- monoclinic Hf3S5Se5Ti2 (Cm, #8), (010)-plane biaxial strain: -1%: HSE06+D3(BJ) theoretical smallest direct gap 0.719 eV
- orthorhombic MgO3Sn2 (Pmn21, #31), +2% biaxial strain in (001), no Poisson relaxation: hybrid DFT (HSE06) theoretical smallest direct gap 2.339 eV, hole mass (harmonic mean over directions) 0.628 m_e, median energy of the optical transitions 5.047 eV
- orthorhombic caesium lead bromide (Pnma, #62), uniaxial [010] strain of -0.8%: SOGGA11-X theoretical smallest direct gap 5.426 eV, median energy of the optical transitions 9.027 eV
- triclinic CH3N3O2Se (P-1, #2), under 2 GPa pressure: DSH theoretical smallest direct gap 7.014 eV
- triclinic C8H26Al2N4 (P-1, #2), +2% biaxial strain in (001), no Poisson relaxation: r2SCANh theoretical smallest direct gap 4.947 eV
- PbBe3S3Se (Pmm2): WC theoretical smallest direct gap 1.171 eV
- orthorhombic CCl3F (Pnma, #62): mBEEF theoretical smallest direct gap 5.589 eV
- CaPdO3 (P63/mmc): DFT-PBEsol theoretical smallest direct gap 1.612 eV
- Mg3Al2P4 (C2/c): AM05 theoretical smallest direct gap 1.486 eV
- alpha-mercury(II) sulfide, [1-100], [11-20] shear strain component = +4.5%: HSE06+D3 theoretical smallest direct gap 2.587 eV, hole mass (harmonic mean over directions) 0.968 m_e, energy relative to the unstrained cell 2.086 meV/atom, shear stress 0.464 GPa [observed: unstrained HgS (P3221): band gap = 2.0 eV]
- monoclinic C24H16S2 (P21/c, #14): DD-r2SCANH theoretical smallest direct gap 3.440 eV
- KCoO2 (P63/mmc): DSH theoretical smallest direct gap 5.873 eV
- C18H10S4 (P-1), at 8 GPa: evGW0@r2SCAN theoretical smallest direct gap 1.456 eV
- monoclinic C26H28N4O2 (P21/c, #14): ωB97X theoretical smallest direct gap 6.925 eV
- monoclinic Cu3La2O6Y (C2/m, #12), +3% biaxial strain in (001), no Poisson relaxation: hybrid DFT (HSE06) theoretical smallest direct gap 3.945 eV
- monoclinic Ga2GeIn2O8 (C2/m, #12), (001)-plane biaxial strain: -2%: HSE06@PBE theoretical smallest direct gap 3.506 eV
- Rb4TlH5 (R-3m): hybrid DFT (HSE06) theoretical smallest direct gap 2.532 eV
- rhombohedral Ag3NO3Se (R3c, #161): LAK theoretical smallest direct gap 1.152 eV
- trigonal In6S3Se2Te (P3m1, #156), uniaxial [11-20] strain of -2%: DFT (r2SCAN) theoretical smallest direct gap 0.259 eV
- trigonal Bi2CaO6 (P-31m, #162), (10-10)-plane biaxial strain: -0.5%: DFT (r2SCAN) theoretical smallest direct gap 1.752 eV
- orthorhombic N3Sr3V (Cmcm, #63): DFT (r2SCAN) theoretical smallest direct gap 1.460 eV
- tetragonal Ba2BiNbO6 (I4/m, #87): LAK theoretical smallest direct gap 2.728 eV [observed: Ba2BiNbO6 (double perovskite, R-3): smallest direct gap = 3.24 eV (film, UV-vis transmission and reflection)]
- PbMgSe2 (Pmmn): rev-vdW-DF2 theoretical smallest direct gap 1.336 eV
- orthorhombic Al4GeS10Zr (Amm2, #38), (100)-plane biaxial strain: -1%: MN12-SX theoretical smallest direct gap 1.368 eV
- orthorhombic CdGeNa2S4 (Pmn21, #31): hybrid DFT (HSE06) theoretical smallest direct gap 2.966 eV, median energy of the optical transitions 7.559 eV
- scheelite-type lanthanum orthoarsenate: DFT-PBEsol theoretical smallest direct gap 4.107 eV
- monoclinic AgBiCuK4Sb (Cm, #8), uniaxial [001] strain of +1.5%: evGW@r2SCAN theoretical smallest direct gap 2.188 eV
- 4H-germanium (P63/mmc, #194), uniaxial [0001] strain of +1%: hybrid DFT (HSE06) theoretical smallest direct gap 0.507 eV
- pyrochlore indium digermanate: revM06 theoretical smallest direct gap 5.307 eV [observed: In2Ge2O7 (C2/m): band gap = 4.43 eV]
- monoclinic Al3AsInP2Sb (Cm, #8), (100)-plane biaxial strain: +2%: hybrid DFT (HSE06) theoretical smallest direct gap 1.435 eV, hole mass (harmonic mean over directions) 0.245 m_e, energy relative to the unstrained cell 9.238 meV/atom, mean in-plane stress, positive in tension 2.970 GPa
- C20H8N2S4 (P21/c), at 1 GPa: DD-RSH-CAM theoretical smallest direct gap 3.459 eV
- CdI2-type SiS2 (P-3m1): PBEsol+D3(BJ) theoretical smallest direct gap 1.952 eV